Simulation summary

Calculations on trirutile-type MgTa₂O₆ (+1.6% uniaxial strain along [110]) with DD-RSH-CAM yield a calculated Eg (direct) of 5.499 eV. When unstrained MgTa2O6 (P42/mnm) is measured, the band gap is 4.28 eV (absorption edge in optical transmission).

Calculations on InBr₂ (space group C2/m) with HSE06+D3 yield a lowest zone-center optical phonon frequency (negative if imaginary) of 17.34 cm-1.

Calculations on Sr₄Pt (space group P2/m) with HSE06 yield a cell volume per atom of 47 A^3/atom.

Calculations on D022 VNi₃ (+0.75% biaxial strain in the (001) plane) with LDA yield a DOS near EF (about ±0.2 eV) of 0.672 states/eV per atom and a Fermi velocity averaged over the Fermi surface of 2.693 10⁵ m/s.

Calculations on LiIO₃ (space group Pmn2₁) with HSE06 yield a calculated E_gap of 4.1 eV. Experimentally, LiIO3 (P63) has a band gap of 4.43 eV (experimental indirect gap at room temperature).

Calculations on LiSmS₂ (space group R-3m) with PBEsol+U+SOC yield a highest spin magnetic moment among all atomic sites of 4.915 Bohr magnetons and a largest single-atom μ_orb (magnitude) of 2.781 Bohr magnetons.

Calculations on ZnRhF₆ (space group R-3) with PBEsol yield a net magnetic moment μ of 0.1 μB per atom.

With r²SCAN, we obtain for ordered In₀.₂₅Al₀.₇₅P (space group P3m1) (+4.5% shear strain between [0001] and [1-100]) an average nearest-neighbour interatomic distance of 2.390 angstrom, a shortest In–neighbor distance in the first coordination shell of 2.481 angstrom and a maximum first-shell bond length around indium of 2.556 angstrom.